According to PBE+D3(BJ), InS (P-6m2) (constrained to the InSe lattice) has a calculated smallest direct gap of 0.387 eV. Experimentally, unstrained InS (orthorhombic, Pnnm) has a smallest direct gap of 2.58 eV (single crystal, 10 K, optical absorption). According to HSE06@PBE, chalcopyrite ZnSiP2 (I-42d) (on the lattice of ZnGeP2) has a calculated smallest direct gap of 2.181 eV. Experimentally, unstrained ZnSiP2 (I-42d) has a smallest direct gap of 2.96 eV (300 K, electroreflectance).